Computed values

[PBEsol] BaMoFeP2(100) surface (I-4m2), film thickness 3.9 Å: surface energy = 1.44 J/m²
[PBEsol] TiNi2Al5 (I4/mmm): formation energy = -0.56 eV per atom
[WC] Zr3Ta2WC6 (P1), neutral Zr monovacancy (site 2 of 3), 36-atom cell, μ_i = μ_i(pure element) (remark: doubtful: it includes the strain energy of another functional's geometry): formation energy = 6.18 eV
[r2SCAN] HfPdCuGa (F-43m), Zr substituting for Hf, 1 out of 8: density of states within about 0.4 eV of the Fermi level = 0.353 states/eV per atom
[r2SCAN] Ca2CdAs2(010) surface (Cmc21), film thickness 16.2 Å: computed smallest direct gap = 0.983 eV [measured: bulk Ca2CdAs2 (Cmc21): band gap 1.0 eV (UV/vis absorption)]
[HISS] Pt5Ni7(001) surface (C2/m), film thickness 11.0 Å: computed band gap = 0.00 eV
[r2SCAN-L] BeCd3TeSe3 (R3m): mean electron effective mass = 0.13 electron masses
[AM05+U] Ba2LaCu5S6 (C2/m): computed widest gap near the Fermi level = 1.304 eV, computed gap between filled and empty levels = 1.304 eV
[HSE12s+SOC] RbHg (P-1): density of states within about 0.4 eV of the Fermi level = 0.503 states/eV per atom
[r2SCAN] TaRu3Co2Al4 (Amm2), (010) surface, 4.2 Å film (remark: doubtful): work function = 4.60 eV
[HSE06] Ta2N (P-31m), F substituting for N (site 1 of 2), 1 in 9: substitution energy = 3.29 eV
[vdW-DF3-opt1] SrPO3F (P21/c), (001) surface, 10.3 Å film: ionization potential = 6.96 eV